Simulation summary

Experiment gives bulk Al0.25Ga0.25In0.5P (alloy, F-43m) a band gap of 2.25 eV (disordered alloy, at direct-indirect crossover composition). PBE gives the (010) face of indium gallium aluminum phosphide In2GaAlP4 in No. 8 (6.0-Å-thick slab) a calculated band-gap energy of 1.1 eV. SevenNet-0 (machine-learned potential) predicts that LuScTaNbO8 in P2 has a cell volume per atom of 12 Å^3/atom. PBE gives NbPSe in C2/m (remark: doubtful: the average over energy may be far from the value at the Fermi level itself, and can even change the other way) a D(E) averaged from about 0.4 eV below to about 0.4 eV above E_F of 0.501 states/eV per atom. PBE predicts that the (11-20) face of iron cobalt silicide FeCoSi4 in No. 166 (3.8-Å-thick slab) (remark: doubtful) has a D(E) averaged from about 0.2 eV below to about 0.2 eV above E_F of 0.798 states/eV per atom. PBEsol gives a tantalum-for-tungsten substitution (site 1 of 2) in intermetallic TiW4Ru5 in No. 123 (12.5% Ta substitution) a D(E) averaged from about 0.4 eV below to about 0.4 eV above E_F of 0.877 states/eV per atom. PET-MAD-S 1.6 (machine-learned potential) predicts that the (11-20) surface of GaBP2 in P3m1 (5.3 Å film) has a surface formation energy of 0.8 J m⁻². r²SCAN gives a neutral Si vacancy (site 2 of 3) in HfSiC2 in P3m1 (36-atom cell) a total magnetization of the cell of 2 μB and a maximum local spin moment of 0.257 μB. MACE-MPA-0 (machine-learned potential) gives the scandium indium gallium oxide ScIn6GaO12 in No. 146 a transverse sound velocity v_t of the polycrystalline aggregate of 3.123 km/s and a Debye temperature Θ_D from the average sound velocity of 446.8 K. LDA predicts that ZrSn2GeO8 in I-4 has an electron band mass of 0.29 m_0. Experimentally, KCl (Fm-3m) has an ionisation energy of 8.6 eV (slow-electron absorption). r²SCAN gives the (110) rock-salt muriate of potash surface (11.0-Å-thick slab) an ionization potential (IP) of 6.0 eV. PBEsol gives a nitrogen-for-oxygen substitution (next to 1 Ti) in lead zirconate titanate 50/50 in No. 99 (4.17% N substitution) (remark: doubtful: the moment doesn't fit the electron count, so bands are partly filled on this k-mesh) a total magnetization of the cell of 0.854 μB and a maximum local spin moment of 0.348 μB. revPBE gives a neutral oxygen monovacancy in a sheet of anhydrous lithium hydroxide (vs. pure elements, 24 atoms/cell) (remark: doubtful: it includes the strain energy of another functional's geometry) an energy of formation of 3.9 eV. PBE predicts that a tungsten-for-niobium substitution (next to 3 C and 3 N) in Nb3CN2 in No. 187 (1 in every 12 substituted) has a D(E) averaged from about 0.4 eV below to about 0.4 eV above E_F of 0.340 states/eV per atom. PBE gives a nanosheet of WSeTe in No. 186 (1L) (remark: doubtful) an ionization potential (IP) of 4.5 eV. PBEsol gives the (10-10) surface of Cs2ClBr in R-3m (8.9 Å film) (remark: doubtful: it includes the strain energy of another functional's geometry) a surface formation energy of 0.2 J m⁻². LDA (VWN) predicts that a nanosheet of platinum disulphide in No. 164 (3-layer slab) has an electron band mass of 0.35 m_0.